DFT results

crystal & space group & system & measured & theory & result \\
\hline
Si5C3Ge2 & Cm & - & - & PBE & unit cell dimension a 5.693 Å; cell parameter along the b axis 3.287 Å; c-axis lattice parameter 14.96 Å \\
Nb3MoCN2 & I4mm & - & - & r2SCAN & unit cell dimension a 4.397 Å; c-axis lattice parameter 8.603 Å \\
V3CrO8 & Cmmm & - & - & PBEsol & unit cell dimension a 6.369 Å; cell parameter along the b axis 6.394 Å; c-axis lattice parameter 5.632 Å \\
MgSnN2 & P3m1 & O_N defect (next to 1 Mg and 3 Sn), 5.56% O-doped & - & PBEsol & unit cell dimension a 3.438 Å; c-axis lattice parameter 5.528 Å; mean dopant-site bond length (CN = 4) 2.189 Å; change in cell volume per atom 0.810 % \\
InAl2N3 & Cmc21 & - & - & PBE & unit cell dimension a 9.833 Å; cell parameter along the b axis 5.654 Å; c-axis lattice parameter 5.248 Å \\
AlGa3Se4 & P3m1 & - & - & PBE+D3(BJ) & unit cell dimension a 3.765 Å; c-axis lattice parameter 16.14 Å; density 4.625 g/cm³; mean distance to the closest neighbouring atom 2.468 Å; mean interatomic distance between aluminum and its 4 nearest neighbouring atoms 2.468 Å \\
LuH3O3 & P63 & Ti_Lu defect, 1/4 substitution & - & PBEsol & unit cell dimension a 6.281 Å; c-axis lattice parameter 3.255 Å; mean dopant-site bond length (CN = 15) 2.352 Å; change in cell volume per atom -0.653 % \\
K2PtS2 & Immm & - & a = 3.59, b = 7.08, c = 9.37 Å (diffraction, on the paper's own axes) & LDA & unit cell dimension a 3.583 Å; cell parameter along the b axis 6.865 Å; c-axis lattice parameter 9.170 Å; density 4.968 g/cm³; mean distance to the closest neighbouring atom 2.673 Å; smallest interatomic separation 2.344 Å \\
CoF2 & P42/mnm & Al substituting for Co, under -1.6% of biaxial strain in the (001) plane, 1 in 8 & - & PBEsol & unit cell dimension a 4.542 Å; c-axis lattice parameter 3.198 Å; mean dopant-site bond length (CN = 6) 1.821 Å; change in cell volume per atom -1.206 % \\
Ge2STe & Pm & - & - & PBE & unit cell dimension a 4.357 Å; cell parameter along the b axis 4.006 Å; c-axis lattice parameter 6.000 Å; interaxial angle β in the conventional cell 96.15 degrees \\
YAgSi & P-62m & - & - & PBEsol & unit cell dimension a 6.941 Å; c-axis lattice parameter 4.157 Å; density 6.460 g/cm³; mean distance to the closest neighbouring atom 2.745 Å; smallest interatomic separation 2.656 Å \\
Sn3S5Se & P3m1 & Br_S defect (site 2 of 5), 1/20 substitution & - & PBE+D3(BJ) & unit cell dimension a 3.710 Å; c-axis lattice parameter 17.70 Å; mean dopant-site bond length (CN = 3) 2.866 Å; change in cell volume per atom 1.249 % \\